Crystal	Symmetry	System	Theory	Remark	Highest Γ-point phonon frequency [cm⁻¹]	measured
hexagonal LaCu2	P6/mmm	-	PBE	without LO-TO splitting	167	-
trigonal MnFePd	P3m1	-	SevenNet-0 (machine-learned potential)	without LO-TO splitting	309	-
trigonal VNbC	P3m1	-	PET-OMat-S (machine-learned potential)	without LO-TO splitting	612	-
rhombohedral PtNi5Al2	R-3m	-	PET-OMat-S (machine-learned potential)	without LO-TO splitting	305	-
wurtzite InSb	-	under uniaxial strain of -1.5% in the [1-100] direction	r2SCAN	without LO-TO splitting	178	unstrained InSb (zinc blende, F-43m): highest zone-centre phonon 180 cm⁻¹ (Raman spectroscopy)
HfNBr	-	sheet	PBE	without LO-TO splitting	664	-
cubic Mg2Si	Fm-3m	-	PET-OMAD-S (machine-learned potential)	without LO-TO splitting	279	highest zone-centre phonon 266.9 cm⁻¹ (300 K, infrared-active TO mode)
hcp Nb	P63/mmc	-	ADP (force field)	doubtful: it relaxed to a cell whose proportions differ from the given one's by over 8%; without LO-TO splitting	235	-
ZrN	P63/mmc	+3% biaxial strain in the (0001) plane, other dimensions held	PBEsol	without LO-TO splitting	609	-
Ga4Te2SeS	P3m1	-	LDA	without LO-TO splitting	305	-
hexagonal ZnIn2GeO6	P-6m2	-	MACE-MPA-0 (machine-learned potential)	without LO-TO splitting	727	-
YScGa2O6	R3	-	MACE-MPA-0 (machine-learned potential)	without LO-TO splitting	635	-
Al5P3As2	I-4m2	-2.25% biaxial strain in the (110) plane	PBEsol	without LO-TO splitting	456	-
LaSc2S4I	P4/mmm	-	PBE	without LO-TO splitting	300	-
Sc4YInN6	Pm	-	MACE-MPA-0 (machine-learned potential)	without LO-TO splitting	615	-
tetragonal chalcocite (Cu2S)	-	-	r2SCAN	without LO-TO splitting	324	-
rhombohedral ScSbSe3	R3m	-	PET-OMAD-S (machine-learned potential)	without LO-TO splitting	264	-
tetragonal ordered W0.5Mo0.5O3	P4/mmm	-	PET-MAD-S 1.6 (machine-learned potential)	without LO-TO splitting	890	-
zinc-blende ZnSe	F-43m	-	PBEsol	without LO-TO splitting	210	highest zone-centre phonon 205 cm⁻¹ (zinc blende, powder, 300 K, Raman scattering)
tetragonal CdTiCo6C2	P4/mmm	-	MACE-MPA-0 (machine-learned potential)	without LO-TO splitting	610	-
orthorhombic ReAg	Cmmm	-	PBE	without LO-TO splitting	178	-
tetragonal LaC2	I4/mmm	under uniaxial strain of +0.8% in the [001] direction	r2SCAN	without LO-TO splitting	1676	-
cubic SrTiO3	Pm-3m	+1.6% biaxial strain in (001), no Poisson relaxation	LDA	without LO-TO splitting	540	unstrained SrTiO3 (cubic perovskite, Pm-3m): highest zone-centre phonon 546 cm⁻¹ (earlier experimental reports)
Pt2NCl	P-4m2	+1.6% biaxial strain in the (001) plane	PET-OMat-S (machine-learned potential)	without LO-TO splitting	703	-
cubic Ni3Si	Pm-3m	-	GFN1-xTB (tight binding)	without LO-TO splitting	159	-
rhombohedral ordered In0.5Al0.5Sb	R3m	ε_biax = -0.75% in the (0001) plane	MACE-MPA-0 (machine-learned potential)	without LO-TO splitting	292	-
tetragonal TiHfCN	P4/mmm	ε_biax = -2% in the (001) plane	PET-MAD-S 1.6 (machine-learned potential)	without LO-TO splitting	617	-
orthorhombic ordered Na0.25K0.75H	Pmmm	-	PET-OMat-S (machine-learned potential)	without LO-TO splitting	814	-
hexagonal AuAgSn2	P-6m2	-	PET-OMat-S (machine-learned potential)	without LO-TO splitting	163	-
orthorhombic HfGeSi2O8	Immm	-	SevenNet-0 (machine-learned potential)	without LO-TO splitting	922	-
RuBr3	-	sheet	PBE	without LO-TO splitting	227	-
cubic ReNiAs	F-43m	with the lattice vectors of ReNiSb	PBEsol	doubtful: differences from other cells or methods may come from unequal k-meshes, smearings or other settings; without LO-TO splitting	181	-